{"formula": "Al2PSb", "sg": "C2/m", "case": "on the lattice of Ga2PSb", "xc": "HSE06", "DOS near E_F (about ±0.2 eV) [states/eV per atom]": 0.318, "⟨v_F⟩ [10⁵ m/s]": 10.00}
{"formula": "L11 PdAg", "sg": "R3̄m, #166", "xc": "HISS", "DOS near E_F (about ±0.2 eV) [states/eV per atom]": 0.298, "⟨v_F⟩ [10⁵ m/s]": 9.010}
{"formula": "TaB₄ (tantalum tetraboride)", "sg": "P6₃/mmc, #194", "xc": "r2SCAN", "DOS near E_F (about ±0.2 eV) [states/eV per atom]": 0.237, "VRH shear modulus G [GPa]": 167.0, "Hill-averaged Young's modulus [GPa]": 414.4, "C11 [GPa]": 413.4, "C12 [GPa]": 179.0, "C13 [GPa]": 122.0}
{"formula": "B20 PdAl", "case": "(001) in-plane biaxial strain of +2%", "xc": "vdW-DF-cx", "DOS near E_F (about ±0.2 eV) [states/eV per atom]": 0.267, "strain energy E_s [meV/atom]": 9.181, "average in-plane stress (σ_xx + σ_yy)/2 (tensile > 0) [GPa]": 5.051}
{"formula": "MnPd2In", "sg": "Fm-3m", "case": "+0.75% biaxial strain in the (001) plane", "xc": "HSE06", "DOS near E_F (about ±0.2 eV) [states/eV per atom]": 0.338, "spin polarization near E_F [%]": -12.76, "largest local magnetic moment (spin contribution) [Bohr magnetons]": 4.532, "strain energy E_s [meV/atom]": -0.077, "average in-plane stress (σ_xx + σ_yy)/2 (tensile > 0) [GPa]": 0.310, "experiment": "unstrained MnPd2In (Fm-3m): ordered moment = 4.3 μB (powder, for Mn, neutron diffraction)"}
{"formula": "YScAu4", "sg": "C2/m", "xc": "SG4", "DOS near E_F (about ±0.2 eV) [states/eV per atom]": 0.358}
{"formula": "Sc3Cu2Zn3", "sg": "P-62m", "case": "on the lattice of Sc3Pd2Zn3", "xc": "LDA", "DOS near E_F (about ±0.2 eV) [states/eV per atom]": 0.935}
{"formula": "TiP-type zirconium monoarsenide", "case": "+3.6% shear, axes [112̄0] and [0001]", "xc": "PBEsol", "DOS near E_F (about ±0.2 eV) [states/eV per atom]": 0.302, "strain energy E_s [meV/atom]": 9.737, "σ_shear [GPa]": 4.353}
{"formula": "Al1 Ca1 Mg1 Zn1", "sg": "F4̄3m, #216", "case": "external pressure of 4.5 GPa", "xc": "LAK", "DOS near E_F (about ±0.2 eV) [states/eV per atom]": 0.256, "⟨v_F⟩ [10⁵ m/s]": 10.43}
{"formula": "Ag1 In1 Zn1", "sg": "P4/nmm, #129", "case": "using the AuAgIn cell parameters", "xc": "optB88-vdW", "DOS near E_F (about ±0.2 eV) [states/eV per atom]": 0.261}
{"formula": "Ca2 La4 N1 P1 Sn2", "sg": "I4/mmm, #139", "xc": "r2SCAN", "DOS near E_F (about ±0.2 eV) [states/eV per atom]": 0.553}
{"formula": "Ag3 Sc2", "sg": "I4/mmm, #139", "case": "external pressure of 2.5 GPa", "xc": "PBEsol", "DOS near E_F (about ±0.2 eV) [states/eV per atom]": 0.663}
{"formula": "Al2 O1 Y4", "sg": "I4/mmm, #139", "case": "using the Y₄In₂O cell parameters", "xc": "PBEsol", "remark": "doubtful: the average over energy may be far from the value at the Fermi level itself, and can even change the other way", "DOS near E_F (about ±0.2 eV) [states/eV per atom]": 0.594}
{"formula": "Se2 Sn1 Te2 Zr1", "sg": "P3m1, #156", "case": "using the ZrTiSe₂Te₂ cell parameters", "xc": "HSE06", "DOS near E_F (about ±0.2 eV) [states/eV per atom]": 0.189}
{"formula": "Ir4NiAu", "sg": "P4/mmm", "xc": "r2SCAN", "DOS near E_F (about ±0.2 eV) [states/eV per atom]": 1.003}
{"formula": "Hg1 Pb2 Se4 Sn1", "sg": "P2/m, #10", "xc": "r2SCAN", "DOS near E_F (about ±0.2 eV) [states/eV per atom]": 0.112}